rSCAN gives rutile GeO2 [P42/mnm] (+2% uniaxial strain along [001]) (remark: without LO-TO splitting) a maximum zone-center phonon frequency (no LO-TO splitting) of 867 1/cm. Experimentally, unstrained GeO2 (rutile-type, P42/mnm) has a highest zone-centre phonon of 873 cm⁻¹ (300 K, micro-Raman spectroscopy).
PBE+D3(BJ) gives 2H epsilon-gallium selenide (remark: without LO-TO splitting) a maximum zone-center phonon frequency (no LO-TO splitting) of 303 1/cm. In the lab, GaSe (P-6m2) shows a highest zone-centre phonon of 307.8 cm⁻¹ (ε, 298 K, A1' mode, Raman).
DFT-PBEsol gives TaV2W [Fm-3m] (remark: without LO-TO splitting) a maximum zone-center phonon frequency (no LO-TO splitting) of 263 1/cm.
GFN1-xTB (tight binding) predicts that aluminum arsenide (-3% biaxial strain in the (001) plane, other dimensions held) (remark: without LO-TO splitting) has a maximum zone-center phonon frequency (no LO-TO splitting) of 384 1/cm. In the lab, unstrained AlAs (zinc blende, F-43m) shows a highest zone-centre phonon of 363 cm⁻¹ (Raman).
DFT (LDA) predicts that ordered In0.5Al0.5N [P3m1] (+1.5% biaxial strain in the (0001) plane, other dimensions held) (remark: without LO-TO splitting) has a maximum zone-center phonon frequency (no LO-TO splitting) of 697 1/cm.
DFT-PBEsol gives a 2D form of lead(II) oxide (remark: without LO-TO splitting) a maximum zone-center phonon frequency (no LO-TO splitting) of 514 1/cm.
DFT-PBE predicts that antifluorite lithium selenide (remark: without LO-TO splitting) has a maximum zone-center phonon frequency (no LO-TO splitting) of 340 1/cm.
DFT-PBEsol gives AlBN2 [P-4m2] (remark: without LO-TO splitting) a maximum zone-center phonon frequency (no LO-TO splitting) of 940 1/cm.
SevenNet-0 (machine-learned potential) predicts that TaNb3C2N2 [C2/m] (remark: without LO-TO splitting) has a maximum zone-center phonon frequency (no LO-TO splitting) of 598 1/cm.
MACE-MPA-0+D3(BJ) (machine-learned potential) gives Mo2O11Ta2 [R-3m] (at 2 GPa) (remark: without LO-TO splitting) a maximum zone-center phonon frequency (no LO-TO splitting) of 1027 1/cm.
MACE-MPA-0+D3(BJ) (machine-learned potential) gives BaSrHf2O6 [R3m] (remark: doubtful; without LO-TO splitting) a maximum zone-center phonon frequency (no LO-TO splitting) of 815 1/cm.
DFT-PBEsol predicts that ordered Na2S0.5Se0.5 [P4/mmm] (+2% biaxial strain in the (001) plane, other dimensions held) (remark: without LO-TO splitting) has a maximum zone-center phonon frequency (no LO-TO splitting) of 236 1/cm.
PET-OMat-S (machine-learned potential) predicts that InGaP2 [P3m1] (+3.6% shear strain between [1-100] and [11-20]) (remark: without LO-TO splitting) has a maximum zone-center phonon frequency (no LO-TO splitting) of 339 1/cm. Measurements on unstrained InGaP2 (alloy, F-43m) find a highest zone-centre phonon of 372 cm⁻¹ (infrared transmission).
SevenNet-0 (machine-learned potential) gives Cr2Tl [I4/mmm] (remark: without LO-TO splitting) a maximum zone-center phonon frequency (no LO-TO splitting) of 197 1/cm.
MACE-MPA-0 (machine-learned potential) gives Cr3TiSi4 [R3] (remark: without LO-TO splitting) a maximum zone-center phonon frequency (no LO-TO splitting) of 418 1/cm.
Stillinger-Weber (force field) gives ordered Hg0.5Zn0.5S0.875Se0.125 [P3m1] (remark: without LO-TO splitting) a maximum zone-center phonon frequency (no LO-TO splitting) of 448 1/cm.
DFT-PBEsol predicts that ReW [Cmmm] (+2% biaxial strain in the (100) plane) (remark: doubtful: differences from other cells or methods may come from unequal k-meshes, smearings or other settings; without LO-TO splitting) has a maximum zone-center phonon frequency (no LO-TO splitting) of 191 1/cm.
SevenNet-0 (machine-learned potential) gives HfN2Ta [P-6m2] (at 8 GPa) (remark: without LO-TO splitting) a maximum zone-center phonon frequency (no LO-TO splitting) of 670 1/cm.
DFT-r2SCAN predicts that P2PdZr [P4/nmm] (remark: without LO-TO splitting) has a maximum zone-center phonon frequency (no LO-TO splitting) of 338 1/cm.
DFT-PBE predicts that fluorite magnesium fluoride (remark: without LO-TO splitting) has a maximum zone-center phonon frequency (no LO-TO splitting) of 385 1/cm. Measurements on MgF2 (P42/mnm) find a highest zone-centre phonon of 515 cm⁻¹ (polarized Raman scattering at room temperature).
DFT-PBE gives Rb2PbSnI6 [P4/mmm] (on the lattice of Cs2PbSnI6) (remark: without LO-TO splitting) a maximum zone-center phonon frequency (no LO-TO splitting) of 108 1/cm.
WC predicts that rock-salt PbTe [Fm-3m] (remark: without LO-TO splitting) has a maximum zone-center phonon frequency (no LO-TO splitting) of 52 1/cm. Measurements on it find a highest zone-centre phonon of 31.69 cm⁻¹ (300 K, zone-centre TO phonon).
PBE+D3 gives rhombohedral antimony (remark: without LO-TO splitting) a maximum zone-center phonon frequency (no LO-TO splitting) of 146 1/cm. As measured, it has a highest zone-centre phonon of 150 cm⁻¹ (at room temperature, by Raman spectroscopy, on crystalline antimony of 99.999% purity).
PET-OMat-S (machine-learned potential) gives B2C6K [Amm2] (remark: without LO-TO splitting) a maximum zone-center phonon frequency (no LO-TO splitting) of 1331 1/cm.
PBE+D3(BJ) gives Ba3ZnP2S [P4/mmm] (at 1.5 GPa) (remark: without LO-TO splitting) a maximum zone-center phonon frequency (no LO-TO splitting) of 419 1/cm.
DFT-PBEsol predicts that AlGaInSb3 [Imm2] (+4.5% shear strain between [010] and [100]) (remark: without LO-TO splitting) has a maximum zone-center phonon frequency (no LO-TO splitting) of 316 1/cm.
DFT-PBEsol predicts that ordered HgSe0.75Te0.25 [P3m1] (remark: without LO-TO splitting) has a maximum zone-center phonon frequency (no LO-TO splitting) of 173 1/cm.
MACE-MPA-0 (machine-learned potential) gives Gd2MnCoPb2 [P-4m2] (remark: without LO-TO splitting) a maximum zone-center phonon frequency (no LO-TO splitting) of 180 1/cm.
GFN1-xTB (tight binding) gives Ge11Sn [P3m1] (remark: without LO-TO splitting) a maximum zone-center phonon frequency (no LO-TO splitting) of 242 1/cm.
MEAM (force field) gives α-Ti [P63/mmc] (+0.5% biaxial strain in the (0001) plane) (remark: without LO-TO splitting) a maximum zone-center phonon frequency (no LO-TO splitting) of 256 1/cm.
DFT-r2SCAN predicts that O4PaY [I4_1/amd] (+1.5% biaxial strain in the (001) plane) (remark: without LO-TO splitting) has a maximum zone-center phonon frequency (no LO-TO splitting) of 653 1/cm.
PBE+D3(BJ) gives BiSbTe2 [P3m1] (remark: without LO-TO splitting) a maximum zone-center phonon frequency (no LO-TO splitting) of 159 1/cm.